[AFQMC] zincblende AlP: E_coh = 4.307 eV per atom [observed: cohesive energy = 4.26 eV per atom (bulk 3D crystal)]
[AFQMC] ordered Sn0.5Si2.5N4 (No. 216): E_coh = 5.584 eV per atom
[AFQMC] cubic CaGeO3 perovskite: E_coh = 5.291 eV per atom
[AFQMC] SnGeC2 (P-4m2): E_coh = 5.086 eV per atom
[AFQMC] AuNaC2 (No. 123): E_coh = 4.715 eV per atom
[AFQMC] Ba2SI2 (No. 12): E_coh = 4.068 eV per atom
[AFQMC] CsCaHClF (Pmmm): E_coh = 3.682 eV per atom
[AFQMC] CaMg3C6 (Pm): E_coh = 5.140 eV per atom
[AFQMC] CsNaPH (P3m1): E_coh = 2.375 eV per atom
[AFQMC] SbPS (No. 1): E_coh = 3.164 eV per atom
[AFQMC] rocksalt BaO: E_coh = 5.107 eV per atom [observed: cohesive energy = 5.04 eV per atom (with the zero-point motion left in, extrapolated to 0 K, from enthalpies of formation and atomisation)]
[AFQMC] AsSBr (No. 11): E_coh = 2.747 eV per atom
[AFQMC] InSbS2 (No. 8): E_coh = 3.148 eV per atom